{"formula": "RuIr6Ga", "sg": "P4/mmm", "case": "Hg substituting for Ga, 1 in 4", "xc": "DFT-r2SCAN", "lattice parameter a [angstrom]": 3.845, "c-axis length [angstrom]": 7.729, "average bond length at the dopant site (12 nearest neighbors) [angstrom]": 2.797, "per-atom volume change ΔV/V0 [%]": 1.208}
{"formula": "Ni2Ge", "sg": "P63/mmc", "case": "substitutional arsenic on the germanium site, sublattice concentration 1/12", "xc": "DFT-r2SCAN", "lattice parameter a [angstrom]": 3.979, "c-axis length [angstrom]": 5.052, "average bond length at the dopant site (11 nearest neighbors) [angstrom]": 2.518, "per-atom volume change ΔV/V0 [%]": 0.328}
{"formula": "GaB5P6", "sg": "P1", "xc": "DFT-r2SCAN", "lattice parameter a [angstrom]": 3.281, "unit cell dimension b [angstrom]": 5.484, "c-axis length [angstrom]": 8.791}
{"formula": "WMo3Se2Te6", "sg": "Cm", "xc": "r2SCAN+rVV10", "lattice parameter a [angstrom]": 28.45, "unit cell dimension b [angstrom]": 3.480, "c-axis length [angstrom]": 6.028}
{"formula": "TaTi7Si7Ge", "sg": "Pm", "xc": "DFT-PBEsol", "lattice parameter a [angstrom]": 4.235, "unit cell dimension b [angstrom]": 3.606, "c-axis length [angstrom]": 15.14}
{"formula": "BaSr3Zn2", "sg": "P4mm", "xc": "DFT-r2SCAN", "lattice parameter a [angstrom]": 3.997, "c-axis length [angstrom]": 14.60, "ρ [g/cm3]": 3.780, "mean nearest-neighbor separation [angstrom]": 3.385, "minimum nearest-neighbour distance [angstrom]": 3.348}
{"formula": "Ru2RhCoAl4", "sg": "R-3m", "xc": "DFT-r2SCAN", "lattice parameter a [angstrom]": 4.162, "c-axis length [angstrom]": 20.42}
{"formula": "Ti2Nb3Ge3", "sg": "P63/mcm", "case": "Hf substituting for Ti, 1 in 8", "xc": "DFT-r2SCAN", "lattice parameter a [angstrom]": 7.642, "c-axis length [angstrom]": 5.205, "average bond length at the dopant site (8 nearest neighbors) [angstrom]": 2.709, "per-atom volume change ΔV/V0 [%]": 1.136}
{"formula": "KGaH2", "sg": "Cmcm", "xc": "DFT-r2SCAN", "lattice parameter a [angstrom]": 5.386, "unit cell dimension b [angstrom]": 11.81, "c-axis length [angstrom]": 4.522, "ρ [g/cm3]": 2.559, "mean nearest-neighbor separation [angstrom]": 1.902, "minimum nearest-neighbour distance [angstrom]": 1.639}
{"formula": "Pb3O4", "sg": "P42/mbc", "case": "As substituting for Pb (6-fold site), 1 in 12", "xc": "DFT-r2SCAN", "lattice parameter a [angstrom]": 8.804, "c-axis length [angstrom]": 6.580, "average bond length at the dopant site (6 nearest neighbors) [angstrom]": 1.867, "per-atom volume change ΔV/V0 [%]": -2.991}
{"formula": "MgZrIrCo", "sg": "F-43m", "case": "substitutional platinum on the cobalt site, sublattice concentration 1/8", "xc": "DFT-r2SCAN", "lattice parameter a [angstrom]": 6.336, "average bond length at the dopant site (8 nearest neighbors) [angstrom]": 2.779, "per-atom volume change ΔV/V0 [%]": 2.775}
{"formula": "Cd6SSe2Te3", "sg": "C222", "case": "I substituting for Se, 1 in 4", "xc": "DFT-r2SCAN", "lattice parameter a [angstrom]": 6.414, "unit cell dimension b [angstrom]": 19.23, "c-axis length [angstrom]": 6.326, "average bond length at the dopant site (4 nearest neighbors) [angstrom]": 3.084, "per-atom volume change ΔV/V0 [%]": 3.910}
{"formula": "TiFeSi", "sg": "P-62m", "xc": "DFT-PBEsol", "lattice parameter a [angstrom]": 6.341, "c-axis length [angstrom]": 3.261}
{"formula": "Fr3Cu3As2", "sg": "R-3m", "case": "substitutional germanium on the arsenic site, sublattice concentration 1/8", "xc": "DFT-r2SCAN", "lattice parameter a [angstrom]": 6.505, "c-axis length [angstrom]": 21.16, "average bond length at the dopant site (3 nearest neighbors) [angstrom]": 2.336, "per-atom volume change ΔV/V0 [%]": 0.511}
{"formula": "TiAgZn6", "sg": "P4/mmm", "case": "substitutional lithium on the zinc site (next to 2 Ag, 2 Ti and 8 Zn), sublattice concentration 1/24", "xc": "DFT-r2SCAN", "lattice parameter a [angstrom]": 4.070, "c-axis length [angstrom]": 7.092, "average bond length at the dopant site (12 nearest neighbors) [angstrom]": 2.757, "per-atom volume change ΔV/V0 [%]": -0.101}
{"formula": "BaAl2S4", "sg": "P4/nbm", "xc": "DFT-HSE06", "lattice parameter a [angstrom]": 7.812, "c-axis length [angstrom]": 5.913, "ρ [g/cm3]": 2.940, "mean nearest-neighbor separation [angstrom]": 2.405, "minimum nearest-neighbour distance [angstrom]": 2.253}
{"formula": "Mg3Ge2", "sg": "P43212", "case": "substitutional gallium on the germanium site, sublattice concentration 1/16", "xc": "DFT-PBEsol", "lattice parameter a [angstrom]": 5.317, "c-axis length [angstrom]": 13.87, "average bond length at the dopant site (10 nearest neighbors) [angstrom]": 2.904, "per-atom volume change ΔV/V0 [%]": -0.027}
{"formula": "Fr4TlF5", "sg": "I4", "case": "substitutional chlorine on the fluorine site (5-fold site), sublattice concentration 1/15", "xc": "DFT-HSE06", "lattice parameter a [angstrom]": 9.768, "c-axis length [angstrom]": 6.232, "mean shortest interatomic distance from the doping site [angstrom]": 2.818, "per-atom volume change ΔV/V0 [%]": 3.435}
{"formula": "Li2SiO3", "sg": "Cmc21", "xc": "DFT-r2SCAN", "lattice parameter a [angstrom]": 9.365, "unit cell dimension b [angstrom]": 5.356, "c-axis length [angstrom]": 4.642, "ρ [g/cm3]": 2.567, "mean nearest-neighbor separation [angstrom]": 1.718, "minimum nearest-neighbour distance [angstrom]": 1.596, "expt.": "a = 9.394, b = 5.404, c = 4.649 Å (298 K, diffraction, on the paper's own axes), density 2.52 g/cm³"}
{"formula": "Y8ZnTe4Se3", "sg": "R-3m", "xc": "DFT-r2SCAN", "lattice parameter a [angstrom]": 8.407, "c-axis length [angstrom]": 21.11}
{"formula": "Ga4TeSe3", "sg": "Pmn21", "case": "substitutional bismuth on the tellurium site, sublattice concentration 1/4", "xc": "r2SCAN+D3(BJ)", "lattice parameter a [angstrom]": 3.795, "unit cell dimension b [angstrom]": 16.58, "c-axis length [angstrom]": 6.678, "average bond length at the dopant site (3 nearest neighbors) [angstrom]": 2.721, "per-atom volume change ΔV/V0 [%]": -0.201}
{"formula": "Hf2Cr3Mn", "sg": "R-3m", "case": "substitutional zirconium on the hafnium site, sublattice concentration 1/8", "xc": "DFT-r2SCAN", "lattice parameter a [angstrom]": 4.965, "c-axis length [angstrom]": 12.17, "average bond length at the dopant site (16 nearest neighbors) [angstrom]": 2.951, "per-atom volume change ΔV/V0 [%]": 0.288}
{"formula": "Hf2As", "sg": "P31m", "case": "substitutional lead on the arsenic site (site 1 of 2), sublattice concentration 1/9", "xc": "DFT-r2SCAN", "lattice parameter a [angstrom]": 7.289, "c-axis length [angstrom]": 3.819, "average bond length at the dopant site (9 nearest neighbors) [angstrom]": 2.866, "per-atom volume change ΔV/V0 [%]": 2.479}
{"formula": "Ag9Al2Sn", "sg": "P4/mmm", "xc": "DFT-PBEsol", "lattice parameter a [angstrom]": 4.085, "c-axis length [angstrom]": 12.14}
{"formula": "Cu10Hg4AlGa", "sg": "Cmmm", "xc": "DFT-r2SCAN", "remark": "doubtful: the k-mesh, or the interpolation on it, may be too coarse", "lattice parameter a [angstrom]": 6.077, "c-axis length [angstrom]": 5.923}
{"formula": "ZnSnPAs", "sg": "I212121", "case": "substitutional lead on the tin site, dopant: Pb, 10%", "xc": "DFT-HSE06", "lattice parameter a [angstrom]": 5.766, "unit cell dimension b [angstrom]": 5.794, "c-axis length [angstrom]": 11.60, "average bond length at the dopant site (4 nearest neighbors) [angstrom]": 2.642, "per-atom volume change ΔV/V0 [%]": 0.497}
{"formula": "FeCo3", "sg": "R-3m", "xc": "DFT-PBEsol", "lattice parameter a [angstrom]": 2.465, "c-axis length [angstrom]": 24.15, "ρ [g/cm3]": 9.117, "mean nearest-neighbor separation [angstrom]": 2.452, "minimum nearest-neighbour distance [angstrom]": 2.447}
{"formula": "BaWN3", "sg": "P1", "case": "substitutional sulfur on the nitrogen site (site 5 of 6), sublattice concentration 1/18", "xc": "DFT-r2SCAN", "lattice parameter a [angstrom]": 3.734, "unit cell dimension b [angstrom]": 6.659, "c-axis length [angstrom]": 7.022, "mean shortest interatomic distance from the doping site [angstrom]": 1.733, "per-atom volume change ΔV/V0 [%]": 3.833}
{"formula": "Mg3Y3AgCuZn", "sg": "P-6", "xc": "DFT-r2SCAN", "lattice parameter a [angstrom]": 7.536, "c-axis length [angstrom]": 4.119}
{"formula": "BeCd3Te4", "sg": "I-42m", "xc": "DFT-r2SCAN", "lattice parameter a [angstrom]": 6.337, "c-axis length [angstrom]": 12.59, "ρ [g/cm3]": 5.629, "mean nearest-neighbor separation [angstrom]": 2.610, "average bond length from Cd to its 4 closest atoms [angstrom]": 2.836}
{"formula": "PdCuZn2", "sg": "P4/mmm", "case": "substitutional indium on the palladium site, sublattice concentration 1/8", "xc": "DFT-r2SCAN", "lattice parameter a [angstrom]": 3.895, "c-axis length [angstrom]": 3.576, "average bond length at the dopant site (12 nearest neighbors) [angstrom]": 2.743, "per-atom volume change ΔV/V0 [%]": 2.099}
{"formula": "CrGaSe3", "sg": "P-1", "case": "Ge substituting for Ga, 1 in 6", "xc": "r2SCAN+rVV10", "lattice parameter a [angstrom]": 3.717, "unit cell dimension b [angstrom]": 6.341, "c-axis length [angstrom]": 9.952, "average bond length at the dopant site (4 nearest neighbors) [angstrom]": 2.499, "per-atom volume change ΔV/V0 [%]": -0.697}